DFT results

According to r²SCAN, GdLu₅N₆ [No. 12] has a largest local spin magnetic moment μ_spin of 6.937 μ_B.
At the r2SCAN+rVV10 level, cubic perovskite TlNiF₃ [No. 221] (biaxially strained by +2% in the (110) plane, cell otherwise fixed) (remark: doubtful: the result may have an error that comes from the set-up or the analysis) shows a largest local spin magnetic moment μ_spin of 1.749 μ_B.
According to PBEsol, FePd₄Au [No. 47] (FM configuration) has a largest local spin magnetic moment μ_spin of 3.174 μ_B, a density of states within about 0.4 eV of the Fermi energy of 0.920 states/eV per atom and a spin polarization around the Fermi energy of -24.91 %.
According to DD-r2SCANH, CrFCl₂ [No. 71] (biaxially strained by +2% in the (001) plane, cell otherwise fixed) has a largest local spin magnetic moment μ_spin of 2.966 μ_B.
At the HLE17 level, FeCuSb₂O₆ [No. 146] (fixed FeCuBi₂O₆ cell) shows a largest local spin magnetic moment μ_spin of 3.884 μ_B.
At the MGGAC level, HfTiBr₆ [No. 162] (remark: doubtful: the k-mesh, or the interpolation on it, may be too coarse) shows a largest local spin magnetic moment μ_spin of 0.677 μ_B.
At the rev-vdW-DF2 level, RuAuF6 [R-3m] shows a largest local spin magnetic moment μ_spin of 1.995 μ_B.
At the r2SCAN-L level, PbOsF₆ [No. 148] shows a largest local spin magnetic moment μ_spin of 1.562 μ_B.
At the r²SCAN level, Ba₂MnSe₄ [No. 69] (uniaxial ε_[100] = -3%, ε_⊥ = 0) (remark: not the ground state) shows a largest local spin magnetic moment μ_spin of 3.396 μ_B, an E(ε) − E(0) of 5.906 meV per atom and a uniaxial normal stress (compression negative) of -2.396 GPa.
At the r²SCAN level, MnSe [P63/mmc] (spins up-up-down-down) (remark: doubtful: it relaxed to a cell whose proportions differ from the given one's by over 8%) shows a largest local spin magnetic moment μ_spin of 4.436 μ_B and an energy relative to the solution from a ferromagnetic initial guess of -96.41 meV per Mn atom.
At the LDA level, TiVO3 [R3c] (remark: not the ground state) shows a largest local spin magnetic moment μ_spin of 1.621 μ_B.
At the HSE06 level, Cs₂MoBr₅I [No. 107] (biaxially strained by -2.25% in the (001) plane, cell otherwise fixed) (remark: doubtful: the run may have ended in a false, metastable or unconverged electronic or spin state) shows a largest local spin magnetic moment μ_spin of 1.863 μ_B.
According to r²SCAN, ZrCrSb [No. 62] ([010] axis strained uniaxially by +1.6%) has a largest local spin magnetic moment μ_spin of 3.450 μ_B, an E(ε) − E(0) of 1.790 meV per atom and a uniaxial normal stress (compression negative) of 1.832 GPa.
At the HSEsol level, HfTi₂Cr₂N₅ [No. 160] (ordering with R3m symmetry, 20% of pairs unlike) shows a largest local spin magnetic moment μ_spin of 2.496 μ_B.
At the HLE17 level, Ag₂AlFeCl₆I₂ [No. 1] ((010)-layered antiferromagnetic order) shows a largest local spin magnetic moment μ_spin of 3.723 μ_B.
At the MS1 level, Cd₃MnS₃Se [No. 38] ((001) plane strained biaxially by +1%) shows a largest local spin magnetic moment μ_spin of 4.424 μ_B.
According to PBEsol+SOC, Ag₂UF₆ [No. 189] has a largest local spin magnetic moment μ_spin of 1.581 μ_B and a maximum absolute local orbital moment of 2.868 μ_B.
At the r²SCAN level, PbNi₂F₆ [No. 162] shows a largest local spin magnetic moment μ_spin of 1.753 μ_B.
According to LDA, UPtGa₅ [No. 123] (remark: doubtful) has a largest local spin magnetic moment μ_spin of 0.538 μ_B. In the lab, UPtGa5 (P4/mmm) shows an ordered moment of 0.25 μB (for U).
At the rSCAN level, CrRuP [No. 62] (pressure: 7.5 GPa) shows a largest local spin magnetic moment μ_spin of 3.111 μ_B and a median of the energy distribution of optical transitions of 2.027 eV.
According to HSE06, VSn₂PtSe₈ [No. 156] ([0001] axis strained uniaxially by -1.6%) has a largest local spin magnetic moment μ_spin of 1.596 μ_B.
At the SCAN level, α-MnSO₄ shows a largest local spin magnetic moment μ_spin of 4.599 μ_B. Measurements on it find an ordered moment of 4.8 μB (orthorhombic, for Mn, 4.2 K).
At the r2SCAN+D3(BJ) level, MnC₂N₂S₂ [No. 12] (↑↑↓) shows a largest local spin magnetic moment μ_spin of 4.414 μ_B and an energy relative to the solution from a ferromagnetic initial guess of -36.90 meV per Mn atom. Measurements on MnC2N2S2 (C2/m) find an ordered moment of 4.02 μB (for Mn, 1.5 K, neutron powder diffraction).
According to HSE06, CrHgO2 [R-3m] (spins up-down-up-down) has a largest local spin magnetic moment μ_spin of 2.421 μ_B.